Compound & Symmetry & System & Theory & Remark & Magnetization M [μB/atom] & measured \\
\hline
Co2NiSn & P4/mmm & on the lattice of Co2NiGa & DFT (r2SCAN) & - & 0.70 & - \\
U₄Te₃O₄ & #139 & uniaxial strain ∥ [001]: +3% & hybrid DFT (HSE06) & - & 0.91 & - \\
Fe₇Co₅PtNi & #99 & - & DFT (r2SCAN) & - & 2.19 & - \\
PbMoF₆ & #149 & uniaxial strain ∥ [0001]: -1.5% & DFT (r2SCAN) & - & 0.25 & - \\
RbNaLiNiO2 & I-4m2 & - & DFT (PBEsol) & - & 0.17 & - \\
Mn₃Pb & #194 & under 2 GPa & DFT (LDA) & - & 2.44 & - \\
MnHg₃Se₄ & #215 & - & N12 & - & 0.62 & - \\
VMn₃Se₆ & #148 & +1.6% equibiaxial strain in (0001), other strain components zero & DFT (r2SCAN) & - & 1.40 & - \\
Co₄AgRu₅ & #123 & uniaxial strain ∥ [100]: -1% & DFT (PBEsol) & doubtful & 0.37 & - \\
W₂TiVO₈ & #65 & - & hybrid DFT (HSE06) & not the ground state & 0.25 & - \\
Mn₃Pt & #115 & under biaxial strain of +1.5% in the (100) plane & MS-B86bl & - & 0.00 & - \\
Fe₂AlB₂ & #65 & under biaxial strain of +1.6% in the (001) plane & DFT (r2SCAN) & - & 0.58 & unstrained Fe2AlB2 (orthorhombic Fe2AlB2 type, Cmmm): saturation moment per atom = 0.5 μB (powder, SQUID magnetometry) \\